Calculated properties

- α-GeSe in Pnma: rev-vdW-DF2 calculated Eg (direct) 0.901 eV; vs lab value: smallest direct gap 1.21 eV (orthorhombic layered, 300 K, photoreflectance)